Calculated properties

Crystal  Space group  Case  Functional  Remark  Result  observed
TiHfPb<sub>2</sub>O<sub>6</sub>  P4/mmm, No. 123  -  LDA  -  hole effective mass m<sub>h</sub>* harmonically averaged over directions 0.426 mₑ  -
Na<sub>2</sub>H<sub>2</sub>AsI  Pm, No. 6  -  MACE-MPA-0 (machine-learned potential)  doubtful: it relaxed to a cell whose proportions differ from the given one's by over 8%; without LO-TO splitting  maximum zone-center phonon frequency (no LO-TO splitting) 2075 1/cm  -
Li2Al  Cmcm  -  r²SCAN  -  atomic volume 17 Å³ per atom  -
Ta<sub>2</sub>AsP  Imm2, No. 44  -1% biaxial strain in the (001) plane  PBE  -  atomic volume 17 Å³ per atom  -
δ-tungsten mononitride  P-6m2, No. 187  +3% biaxial strain in the (0001) plane, other dimensions held  PET-MAD-S 1.6 (machine-learned potential)  -  energy difference ΔE with respect to the unstrained lattice 38.47 meV atom⁻¹; mean in-plane stress (negative in compression) 18.59 GPa  -
SnHfS<sub>4</sub>  Cmmm, No. 65  -  PBE  -  atomic volume 23 Å³ per atom  -
Fe<sub>3</sub>MoLi<sub>4</sub>P<sub>4</sub>  Amm2, No. 38  -3% biaxial strain in the (100) plane, other dimensions held  SevenNet-l3i5 (machine-learned potential)  -  energy difference ΔE with respect to the unstrained lattice 14.79 meV atom⁻¹; mean in-plane stress (negative in compression) -5.976 GPa  -
rutile tin(IV) oxide  -  +0.5% biaxial strain in the (001) plane  rigid-ion Morse (force field)  -  atomic volume 12 Å³ per atom  unstrained SnO2 (P42/mnm): volume 11.97 Å³/atom (diffraction)
Ge<sub>5</sub>C<sub>7</sub>  P3m1, No. 156  -  PW91  -  enthalpy of formation 0.8 eV/atom  -
PbBa<sub>4</sub>O<sub>5</sub>  I4/mmm, No. 139  -  SevenNet-0+D3(BJ) (machine-learned potential)  -  enthalpy of formation -2.4 eV/atom  -
ZnSn<sub>2</sub>CdO<sub>4</sub>  P4mm, No. 99  at 1.5 GPa  HSE06@PBE  -  calculated E<sub>g</sub>^dir 1.713 eV  -
Ge<sub>3</sub>Si  P3m1, No. 156  -1.5% uniaxial strain along [0001]  rSCAN  -  atomic volume 22 Å³ per atom  -